Calculated properties

## C4HClN2S2 (space group P21/c, No. 14), P = 1.5 GPa
vdW-DF2 results
volume: 16 Å³/atom
experimental value: C4HClN2S2 (P21/c) at ambient pressure: volume 16.40 Å³/atom (100 K, diffraction)

## CaZrIrAl (space group F-43m, No. 216)
DFT (PBEsol) results
volume: 18 Å³/atom

## ordered SrZr0.5Ti0.5O3 (space group C2/m, No. 12)
SOGGA11 results
volume: 13 Å³/atom

## ordered Cs0.5Rb1.5PBr5 (space group Pmm2, No. 25)
PET-MAD-S 1.6 (machine-learned potential) results
volume: 37 Å³/atom

## C16H22Br6F2N2Sn (space group P-1)
optB88-vdW results
remark: doubtful: the cell isn't fully relaxed
volume: 12 Å³/atom
experimental value: volume 12.91 Å³/atom (296 K, diffraction)

## WTi3S4Se4 (space group R3m, No. 160)
r2SCAN meta-GGA results
volume: 21 Å³/atom

## Cs2PdF3I (space group Amm2, No. 38)
r2SCAN meta-GGA results
volume: 27 Å³/atom

## C2N2O6S2 (space group C2/c, No. 15), P = 3 GPa
r2SCAN+D3(BJ)-ATM results
volume: 11 Å³/atom

## TiMoReSe6 (space group Cm, No. 8), ε_biax = -3.6% in the (010) plane
r2SCAN+rVV10 results
volume: 20 Å³/atom

## YF3 (yttrium trifluoride) (space group P63/mmc, No. 194)
PET-MAD-S 1.6 (machine-learned potential) results
volume: 12 Å³/atom
experimental value: YF3 (Pnma): volume 11.96 Å³/atom (diffraction)

## B2SbAs (space group Cm, No. 8), 56% unlike-species pairs, Cm ordering
r2SCAN meta-GGA results
volume: 16 Å³/atom

## Ge3Si4C3 (space group Cm, No. 8), P = 8 GPa
PET-OMAD-S (machine-learned potential) results
volume: 13 Å³/atom